## rhombohedral MgCd4S3Te2 (R3m), uniaxial strain ε = +1.5% along [0001]
LDA results
remark: doubtful: the gap is so narrow that the bands may be crossed or inverted
calculated band gap: 0.03 eV

## La2PbI2 (R-3m)
HLE17 results
calculated band gap: 0.62 eV

## 3R-tantalum carbosulfide, +3% biaxial (0001) strain at constant perpendicular cell length
HSE06+D3(BJ) results
calculated band gap: 0.00 eV

## rhombohedral Ta4Ge3P (R-3m)
optPBE-vdW results
calculated band gap: 0.00 eV

## trigonal MgZn2F6 (P-31m)
DD-r2SCANH results
calculated band gap: 10.27 eV

## trigonal VPt2S2Se4 (P-3m1), without spin polarization
LDA (VWN) results
calculated band gap: 0.00 eV

## MgCa (Pm-3m)
WC results
calculated band gap: 0.00 eV

## trigonal Cu3Nb2S8 (P-3m1)
LDA results
calculated band gap: 0.00 eV

## tetragonal LiLuCl4 (I41/a), (100) plane strained biaxially by +2.4%
LDA results
calculated band gap: 4.49 eV

## hexagonal BiTlSeTe (P-6m2)
HSE06 results
calculated band gap: 1.03 eV

## VMnFeGa (P-43m)
PBEsol results
calculated band gap: 0.00 eV

## hexagonal TiCu2Al (P63/mmc)
HSE06 results
calculated band gap: 0.00 eV

## orthorhombic ordered Al0.25In0.75N (Amm2)
TPSSh results
calculated band gap: 1.04 eV

## hexagonal CoAl6Ge2 (P-6), uniaxial strain ε = -1.5% along [11-20]
LDA results
calculated band gap: 0.00 eV

## triclinic W2CoRh (P1), ordered P1 structure with 67% unlike-atom pairs
r2SCAN results
calculated band gap: 0.00 eV

## trigonal Cd5ZnSSe5 (P3m1), (0001) plane strained biaxially by -2%
GW (G₀W₀@r2SCAN) results
calculated band gap: 1.52 eV

## SnGeSe2 (Pm), +0.75% uniaxial strain along [010]
HSE06@PBE results
calculated band gap: 1.10 eV

## triclinic C9H5N (P-1), (001) plane strained biaxially by -0.75%
LC-ωPBE results
calculated band gap: 9.06 eV

## hexagonal Ag2PbSnO4 (P-6m2), at 3 GPa
r2SCAN results
remark: doubtful
calculated band gap: 0.32 eV

## tetragonal GaAl4As4Sb (I-4m2)
Hartree-Fock results
calculated band gap: 7.02 eV

## rhombohedral MnTeS2 (R-3m), (0001) plane strained biaxially by -2%
LDA results
calculated band gap: 0.00 eV

## orthorhombic silver gallium selenide (Aem2)
B3LYP results
calculated band gap: 0.67 eV
observed: AgGaSe2 (I-42d): band gap = 1.8 eV (powder, optical band gap)

## WCl6 (P-31m), on the lattice of TcCl6
HSE06 results
calculated band gap: 2.27 eV

## rhombohedral InAl3PSb3 (R3m)
PBE0 results
calculated band gap: 1.54 eV